Calculated properties

- monoclinic CrGe3S8F48 in C2/m, monoclinic: r2SCAN+rVV10 heat of formation -2.10 eV atom⁻¹
- monoclinic Al7Pt4Ca3 in C2/m, monoclinic, (001) slab: RPBE ΔE_N (RPBE) -1.19 eV
- orthorhombic Fe3B in Pnma, interstitial Zn: DFT (r2SCAN) change in total magnetic moment of the cell on adding one Zn atom -0.22 μ_B
- tetragonal Hf3Si2 in P4/mbm, tetragonal, (310) slab: DFT (r2SCAN) E_surf 2.29 J/m^2
- spinel Co3Se4 in Fd-3m, (100) surface: DFT (r2SCAN) (remark: may be polar) E_surf 0.70 J/m^2
- Cu3TaTe4 in I-42m, (100) surface: r2SCAN+rVV10 (remark: may be polar) E_surf 0.45 J/m^2
- trigonal Zn2SrN2 in P-3m1, trigonal, (01-11) slab: DFT (r2SCAN) E_surf 0.94 J/m^2
- monoclinic digallium triselenide, (021) slab: DFT (r2SCAN) E_surf 0.47 J/m^2
- orthorhombic In9Ag4Sr11 in Cmmm, orthorhombic: DFT (r2SCAN) G 18 GPa, E-modulus 45 GPa
- orthorhombic Sn3CuBa2 in Fmmm, orthorhombic, (010) slab: DFT (r2SCAN) (remark: on (010), next to Ba and Sn) H2 dissociation barrier starting from the gas-phase molecule at the r2SCAN level 0.03 eV, DFT-r2SCAN reaction barrier for H2 dissociation from the adsorbed molecular precursor 0.18 eV, DFT-r2SCAN transition-state energy for bond cleavage in H2 0.03 eV, adsorption energy ΔE_ads of H2 dissociated into neighboring fragments, calculated with r2SCAN -0.30 eV
- Li2CaSiO4 in I-42m: r2SCAN+rVV10 net magnetization 0.00 μ_B/atom
- monoclinic Cs2SiS3 in C2/m, monoclinic: hybrid DFT (HSE06) heat of formation -1.26 eV atom⁻¹
- orthorhombic MnCaBa4Si8B4O28 in Fmm2, orthorhombic, (100) slab: DFT (r2SCAN) (remark: perhaps lowered by a distortion) E_surf 1.21 J/m^2
- cubic GaTi3C in Pm-3m, cubic, (110) slab: DFT-PBEsol workfunction 2.70 eV
- orthorhombic V2Si in Pnma, orthorhombic: DFT (r2SCAN) bulk modulus 142 GPa
- monoclinic nickel(II) pyrovanadate in P2_1/c, monoclinic, (001) slab: r2SCAN+U E_surf 0.86 J/m^2
- Co2TiGe in Fm-3m, transition: Curie: r2SCAN linear response, Monte Carlo TC from linear-response Jij 681 K; vs observed: Curie temperature 380 K (by SQUID magnetometry, on a polycrystal)
- Cu8Hg3WSi4Te8Se8 in C2: r2SCAN+rVV10 volume per atom 24.6 Å³/atom
- Cu2HgSnTe3Se in Cm: hybrid DFT (HSE06) calculated Eg^dir 0.34 eV, bandgap calculated with spin–orbit coupling (SOC) 0.11 eV
- orthorhombic Cd2Ni2MgTb2 in Cmmm, orthorhombic: DFT (r2SCAN) crystallographic density Dx 7.90 g/cc, ΔE vs. competing phases 28 meV atom⁻¹, DOS at the Fermi level 0.59 per eV per atom
- rhombohedral Hf5Ga2N3 in R-3m, rhombohedral, isolated Ge impurity: DFT (r2SCAN) enthalpy of solution of Ge substituting for N 2.21 eV, ΔH_sol(Ge on N site) at saturation 3.15 eV, volume change per Ge atom substituting for N 17.3 Å^3
- tetragonal Bi5VTi10 in I422, tetragonal, (101) slab: DFT (r2SCAN) r²SCAN adsorption energy of H -0.98 eV
- rhombohedral aluminium arsenite in R-3, rhombohedral: r2SCAN+rVV10 heat of formation -2.34 eV atom⁻¹
- triclinic Ti2ZrO6 in P1, triclinic, neutral V_{Zr} center, Zr-rich chemical potentials: DFT (r2SCAN) formation enthalpy 14.41 eV
- cubic AlIn7Sb8 in F-43m, cubic, C_{Sb} center: the study of a defect (r2SCAN+rVV10, against HSE06's band edges) formation energy of the defect with the Fermi level at mid-gap, under growth conditions that favour it 2.89 eV
- monoclinic Rh8BaK7Rb16Cl48 in Cm, monoclinic: HSEsol (remark: the magnetic order is undecided) largest atomic magnetic moment 0.71 μ_B, Js 0.00 T
- rhombohedral Cd4TeS3 in R3m, rhombohedral, neutral V_{S} center, S-rich chemical potentials: r2SCAN+rVV10 formation enthalpy 2.94 eV
- monoclinic P4O3S6 in P2_1/m, monoclinic, (10-1) slab: r2SCAN+rVV10 E_surf 0.15 J/m^2
- monoclinic Mg3Se2S in Cc, monoclinic, Mn_{Mg} center: r2SCAN+rVV10, against HSE06's band edges donor ionization energy 3.40 eV, deepest defect level measured from the nearest band edge 0.45 eV
- scheelite strontium tungsten oxide in I4_1/a, tetragonal: DD-r2SCANH with spin-orbit coupling offset of the lowest direct gap above the band gap computed with DD-r²SCANH 0.00 eV
- SnPO3F in P21/c, (010) surface: r2SCAN+rVV10 E_vac − E_VBM 6.72 eV
- Y5Se2S5 in C2/m: r2SCAN+rVV10 net magnetization 0.00 μ_B/atom